Crystal	Symmetry	Case	Method	Remark	Result	expt.
α-Li2O	-	(111) surface, 5.3 Å film	r2SCAN meta-GGA	-	surface formation energy 0.66 J m⁻²	-
rhombohedral MgNi4S8	R-3m	-	DFT (PBE)	doubtful	electronic DOS in a window of about ±0.4 eV centered on the Fermi energy 0.497 states/eV per atom	-
Fe2AsCl	-	tellurium incorporated on the chlorine sublattice in a sheet, 25% Te	DFT (PBEsol)	-	thickness t measured between outermost atomic centres 3.424 Å; average nearest-neighbor distance at the 4-coordinate dopant site 2.503 Å; relative change in area per atom 2.227 %	-
PtVSi	P63/mmc	(10-10) surface, 7.3 Å film	DFT (PBEsol)	-	average distance from each atom to its closest neighbor 2.363 Å; extent of the slab's atomic coordinates along the surface normal 5.931 Å; minimum nearest-neighbour distance 2.313 Å	-
monoclinic ordered Ga0.75Al0.25N	Cm	(010) surface, 7.9 Å film	r2SCAN meta-GGA	-	CBM depth below vacuum 3.61 eV	-
CaLaCd2	Fm-3m	-	DFT (PBEsol)	-	electronic DOS in a window of about ±0.2 eV centered on the Fermi energy 0.705 states/eV per atom; average band velocity magnitude at EF 4.603 10⁵ m/s	-
rhombohedral Cs2O	R-3m	(11-20) surface, 6.4 Å film	PBE+D3(BJ)	-	ionization potential (IP) 2.26 eV	-
InGaSe2	P-3m1	sheet, 4 layers	DFT-LDA	-	CBM depth below vacuum 4.90 eV	-
rock salt ZrN	Fm-3m	(001) surface, 11.5 Å film	WC	doubtful: it includes the strain energy of another functional's geometry	surface formation energy 1.61 J m⁻²	-
orthorhombic ZrSi2	Cmcm	(001) surface, 5.5 Å film	SevenNet-0 (machine-learned potential)	-	surface formation energy 1.75 J m⁻²	-
monoclinic Co3Se4	-	(001) surface, 10.7 Å film	DFT (PBE)	-	surface formation energy 1.02 J m⁻²	-
rhombohedral LiAg	R-3m	-	PBE+D3(BJ)	doubtful: it includes the strain energy of another functional's geometry	formation energy -0.16 eV atom⁻¹	-
orthorhombic Ta2NbGe4Si2	C222	(001) surface, 6.7 Å film	DFT (PBEsol)	-	electronic DOS in a window of about ±0.2 eV centered on the Fermi energy 1.000 states/eV per atom	-
hexagonal ordered Ge0.75Si0.25	P6_3mc	(10-10) surface, 10.4 Å film, hydrogen-capped	HSE06@PBE	-	ionization potential (IP) 4.78 eV	-
monoclinic LiSbS2	C2/c	(001) surface, 10.9 Å film	DFT (PBEsol)	doubtful	surface formation energy 0.32 J m⁻²	-
trigonal CSi2	P3m1	-	DFT (PBE)	-	electronic DOS in a window of about ±0.4 eV centered on the Fermi energy 0.181 states/eV per atom	-
Rb2NiO2	I4/mmm	-	r2SCAN meta-GGA	-	maximum site-projected spin moment 1.279 μB	-
rhombohedral ordered Cs0.5K0.5Br	R-3m	(11-20) surface, 9.9 Å film	HSE06@PBE	-	CBM depth below vacuum 1.45 eV	-
sulvanite-type Cu3TaS4	P-43m	-	rev-vdW-DF2	-	conduction-band effective mass 1.21 m0	-
trigonal ordered AlAs0.5P0.5	P3m1	(11-20) surface, 3.9 Å film	DFT-LDA	-	ionization potential (IP) 6.02 eV	-
monoclinic CdMg5Te6	C2	antimony incorporated on the magnesium sublattice (site 3 of 3), 1 in 15	DFT-LDA	-	substitution energy 2.13 eV	-
orthorhombic ordered Hf0.25Zr0.25Ti0.5O2	Pmm2	niobium incorporated on the titanium sublattice (site 1 of 2), 1 in 4	DFT (PBE)	doubtful	net μ_spin per cell 0.250 μB; maximum site-projected spin moment 0.059 μB	-
hexagonal Na3Bi	P6_3/mmc	-	revPBE	-	calculated E_gap (HOMO-LUMO) 0.000 eV	-
Mg2SnSiN4	I-4	neutral Sn vacancy, 32-atom cell, from the pure elements	DFT (PBEsol)	-	formation enthalpy 7.69 eV	-
orthorhombic GeSe	-	2D slab, 2 layers	r2SCAN+rVV10	-	CBM depth below vacuum 3.54 eV	GeSe (Pnma): electron affinity = 4.27 eV (ionisation energy less the band gap)
MgAl5	-	(010) thin film, about 7 Å thick ({110} on the underlying cubic axes), with Si for the outermost Al	DFT (PBEsol)	-	calculated energy gap 0.00 eV	-
Fe8CoNi7	P2/m	-	MACE-MPA-0 (machine-learned potential)	-	K0 172 GPa	-
trigonal ordered Sn0.5Ge0.25Si0.25	P3m1	-	DFT (PBEsol)	-	formation energy 0.18 eV atom⁻¹	-
rhombohedral ZnBi2Se4	R-3m	-	PET-OMAD-S+D3(BJ) (machine-learned potential)	-	Voigt–Reuss–Hill shear modulus 21.89 GPa; VRH Young's modulus 57.75 GPa; elastic modulus C11 83.09 GPa; elastic modulus C12 45.84 GPa; elastic modulus C13 38.31 GPa; elastic modulus C33 71.32 GPa	-
Hf3ZrMoWN6	R3	neutral Hf vacancy (site 2 of 3), 48-atom cell, from the pure elements	optB86b-vdW	doubtful: it includes the strain energy of another functional's geometry	formation enthalpy 2.29 eV	-
trigonal YScAlN3	P3m1	(11-20) surface, 8.0 Å film	PET-MAD-S 1.6 (machine-learned potential)	-	surface formation energy 2.30 J m⁻²	-
tetragonal PbF2	P4_12_12	(001) surface, 12.1 Å film	DFT (PBEsol)	-	CBM depth below vacuum 2.31 eV	-